* InV3O9 (No. 15): HSE06 HSE06 Fermi surface complexity factor for electrons 1.4, HSE06 electron effective mass along the lightest direction 2.59 mₑ, HSE06 conduction-band effective mass in the heavy-mass direction 6.72 mₑ, HSE06 minimum direct CB1–CB2 splitting near the CBM 0.12 eV, assured n-type complexity factor calculated with the HSE06 hybrid functional 1.4, assured HSE06 electron DOS effective mass 4.56 mₑ
* Ti2CrPd (No. 123), (001) surface: r2SCAN E_ads(F) from r2SCAN -2.399 eV
* KZnP (No. 194): HSE06 calculated direct band gap 1.68 eV
* BaPr2PdO5 (No. 127), neutral oxygen vacancy (V_O), O-rich: r2SCAN E_form 4.1 eV
* CaCu (Cmcm): r2SCAN volumetric mass density 3.65 g/cm3, cohesive energy 3.10 eV per atom, DOS at the Fermi level 0.529 per eV per atom; vs experiment: CaCu (α, Pnma): density 3.52 g/cm³ (X-ray diffraction)
* Ru7IrO16 (Immm): r2SCAN mean atomic volume 10 A^3/atom
* Th2Zn17 (No. 166), (0001) surface: r2SCAN (remark: on the ThZn3 side of (0001), with the saddle 0.30 eV below the gas) N2 dissociation barrier starting from the gas-phase molecule at the r2SCAN level 0.00 eV
* Sr10Fe10O29 (No. 47): r2SCAN mean atomic volume 12 A^3/atom
* Zn16SnSi16Sb31 (No. 5), (20-1) surface: r2SCAN surface energy σ 0.7 J/m^2
* MgHgSnSe4 (I-4), (103) surface: r²SCAN+rVV10 (remark: may be polar) surface energy σ 0.6 J/m^2
* ZnHfF6 (No. 225): DD-r²SCANH with spin-orbit coupling calculated energy gap 12.5 eV
* Li7NbO6 (No. 146): DD-RSH-CAM with spin-orbit coupling calculated lowest direct band-to-band transition energy minus band gap in DD-RSH-CAM 0.22 eV
* Cu3Nb2O8 (No. 2): r2SCAN formation energy from the elements -1.9 eV per atom
* Hg2Cd2ZnTe5 (No. 119), interstitial selenium atom (Se_i): r²SCAN+rVV10 binding energy for single-Se insertion -0.88 eV, ΔV on adding one Se atom 21.4 Å3, Se-induced change in net cell magnetic moment (one atom added) 0.00 μB
* Zr2BeAs (No. 11), (20-1) surface: r2SCAN surface energy σ 2.0 J/m^2
* Cu2SiTe2Se (No. 36), interstitial hydrogen atom (H_i): the study of a defect (r²SCAN, against HSE06's band edges) E_form (mid-gap Fermi level, growth conditions favoring the defect) 1.16 eV
* RhAsTe (No. 198), (100) surface: r²SCAN+rVV10 surface energy σ 1.2 J/m^2
* TlAg15Ga16Se24S8 (No. 1): HSE06 formation energy from the elements -0.6 eV per atom
* Hf3ZrO (No. 8), (11-1) surface: r2SCAN surface energy σ 2.1 J/m^2
* La6Fe9Al4As (No. 140): r2SCAN calculated energy gap 0.0 eV
* tungsten diarsenide (No. 12), spin-restricted: r²SCAN+rVV10 volumetric mass density 10.96 g/cm3, cohesive energy 4.93 eV per atom, DOS at the Fermi level 0.337 per eV per atom
* Sr2Sc2(B2O5)(BO3)2 (P-1): r2SCAN mean atomic volume 12 A^3/atom; vs experiment: volume 11.60 Å³/atom (diffraction)
* CuAu-ordered GaAs0.5P0.5 (No. 115), (113) surface: r²SCAN+rVV10 surface energy σ 1.1 J/m^2
* Nb4O5 (No. 65): r2SCAN bulk modulus K 229 GPa
* Ba6Lu2W3O18 (R-3m), (0001) surface: r2SCAN E_vac − E_VBM 4.9 eV
* Zr3InC (Pm-3m): r2SCAN mean atomic volume 19 A^3/atom
* Ba3Ca2Si2N6 (No. 15): a search for surface states (r²SCAN) calculated in-gap extent of unoccupied surface states below the bulk CBM 1.02 eV, calculated band gap narrowing due to occupied surface states 0.00 eV, calculated portion of the bandgap spanned by surface states 1.02 eV
* Ba2Pd2Ge (No. 43): r²SCAN+rVV10 formation energy from the elements -0.7 eV per atom
* Ti2Te (No. 62): r2SCAN formation energy from the elements -0.5 eV per atom
* KNaTiO3 (Cmcm): HSE06 calculated energy gap 5.4 eV
* Ca2HfO4 (No. 55), antimony at the hafnium position (Sb_Hf): r²SCAN, against HSE06's band edges donor ionization energy 1.70 eV, acceptor level position above Ev 3.77 eV, depth of the defect's deepest level from the nearer band edge 1.70 eV
* La2AgIn3 (No. 156): r2SCAN bulk modulus K 58 GPa